Calculations on MnBiCa2O6 (P2_1/c, No. 14) with DFT-HSE06 yield a theoretical band gap of 0.98 eV.

Calculations on a NbNa2F7(201) slab (C2/c, No. 15) with DFT-r2SCAN yield a surface formation energy of 0.30 J/m².

Calculations on delafossite AgInO2 (R-3m) with r2SCANh, of the electrons alone, at long wavelengths yield a double refraction of 0.070 and a refractive index (RI) of 2.177.

Calculations on alpha-GeSe (Pnma, No. 62) (gap: HSE06, wavelength: 589, thickness: 500) with r2SCAN+D4 with independent particles and HSE06's gap yield a spread in the absorption edge across light polarizations of 0.42 eV, an α(589 nm) of 7.26 per μm, a maximum theoretical power conversion efficiency (PCE) of a solar absorber layer 500 nm thick of 20.1 % and an independent-particle electronic dielectric constant of 11.86.

Calculations on Pb4Pr2Ca3 (P2_1/c, No. 14) with DFT-r2SCAN yield a bulk modulus B of 44 GPa.

With DFT-r2SCAN, we obtain for Rh2MgSc3 (P4/mmm, No. 123) a theoretical density of 5.36 g/cm3, an E_compound − E_competing phases of 4 meV per atom, a cohesive energy E_c of 4.84 eV/atom and a DOS at E_F of 0.50 per eV per atom.

Calculations on CdCu2GeSeS3 (Cm, No. 8) (temperature: 300) with DFT-HSE06 yield a HSE06 lattice thermal conductivity κ_lat in the c direction at 300 K from the phonon Boltzmann equation of 4.17 W/(m K).

Calculations on ScPd (Pm-3m) with DFT-r2SCAN yield a r2SCAN square-wire resistivity ρ (w = 8 nm, T = 300 K, any SOC correction included) of 16.5 micro-ohm cm, a Drude relaxation time at 300 K (r2SCAN, with any spin-orbit correction) of 9.9 fs, a phonon contribution to the resistivity at 77 K from Ziman's formula with the r2SCAN functional and any spin-orbit coupling (SOC) correction of 2.21 micro-ohm cm, a ħω_p (r2SCAN, incl. any SOC correction) of 6.77 eV, a r2SCAN phonon-limited temperature coefficient of resistivity α at 300 K with any correction for spin-orbit coupling of 0.346 % per K and a resistivity anisotropy ρ_max/ρ_min (r2SCAN, with any spin-orbit correction) of 1.00.

Calculations on Al2MgGe2 (P-3m1, No. 164) with optB86b-vdW yield an enthalpy of formation of -0.12 eV/atom.

With DFT-HSE06, we obtain for Al5Sb3Te3 (Cm) an enthalpy of formation of -0.40 eV/atom.

Calculations on double perovskite TaScSr2O6 (P2_1/c, No. 14) with DFT-r2SCAN yield a κ_ph,a (300 K, r2SCAN BTE) of 3.24 W/(m K), a phonon thermal conductivity along b at 300 K from r²SCAN Boltzmann transport calculations of 3.53 W/(m K), a κ_L along c at 300 K (r2SCAN-BTE) of 3.29 W/(m K), a Λ_50 at 300 K (phonon BTE, r2SCAN) of 17.7 nm, an isotropic average of the lattice thermal conductivity tensor at 300 K without isotopic disorder (phonon Boltzmann equation, r2SCAN meta-GGA) of 3.37 W/(m K) and a four-phonon scattering fraction for heat-carrying modes at 300 K from the Boltzmann transport equation with r2SCAN of 12.0 %.

With r2SCANh, we obtain for Ba2BiScO6 (Fm-3m) a net magnetization of 0.00 μB/atom.

Calculations on ordered ZnTe0.8Se0.2 (P3m1, No. 156) with DFT-r2SCAN yield an electronic part of the relative permittivity at the r²SCAN level of 7.46.

Calculations on PtMg2Si (P6_3/mmc, No. 194) with DFT-r2SCAN yield a volume of 16.9 Å3/atom. Measurements on PtMg2Si (P63/mmc) find a volume of 16.73 Å³/atom (diffraction).

With Boltzmann equation in r2SCAN, we obtain for AgZn2InTe4 (I-4) (temperature: 300) a direction-averaged lattice contribution to the thermal conductivity at 300 K from Boltzmann transport theory at the r2SCAN level of 3.82 W/(m K), a r2SCAN phonon thermal conductivity κ_ph in the direction of poorest heat conduction at 300 K of 3.77 W/(m K), a lattice thermal conductivity anisotropy κ_max/κ_min at 300 K (r2SCAN) of 1.02, an average frequency-normalised phonon broadening at 300 K at the r2SCAN level of 1.6 % and a relative coherence contribution to the lattice thermal conductivity at 300 K (BTE, r2SCAN) of 2.24 %.

With DFT-r2SCAN, we obtain for an OsCoMn6(221) slab (Cmmm, No. 65) a work function Φ of 4.57 eV.